{"formula": "Ge2 Mo1 Si2 W1", "sg": "Cm", "xc": "PET-OMat-S (machine-learned potential)", "V/N [Å³/atom]": 14.5}
{"formula": "Hg2 Mg2 Se3 Te1", "sg": "Cm", "xc": "GGA-PBE", "V/N [Å³/atom]": 30.4}
{"formula": "hexagonal close-packed Mg", "case": "+0.75% strain applied along the [11-20] axis", "xc": "PBE+D2", "V/N [Å³/atom]": 20.8, "measured": "unstrained Mg (P63/mmc): volume = 23.79 Å³/atom (diffraction)"}
{"formula": "Fe2Ni", "sg": "Cmme", "xc": "optB86b-vdW", "V/N [Å³/atom]": 11.0}
{"formula": "Ge2 O8 Si1 W1", "sg": "P3", "xc": "GGA-PBE", "V/N [Å³/atom]": 20.6}
{"formula": "ilmenite-type SnMnO3", "case": "P = 5 GPa", "xc": "rigid-ion Morse (force field)", "V/N [Å³/atom]": 11.7, "measured": "SnMnO3 (R-3) at ambient pressure: volume = 12.02 Å³/atom (diffraction)"}
{"formula": "Nb1 Sc2 Se6 Ta1", "sg": "R3", "case": "biaxial ε∥ = +1%, (0001) plane", "xc": "GGA-PBE", "V/N [Å³/atom]": 22.9}
{"formula": "ThCr2Si2-type LaPd2As2", "case": "biaxial ε∥ = +1%, (001) plane", "xc": "GGA-PBE", "V/N [Å³/atom]": 20.3}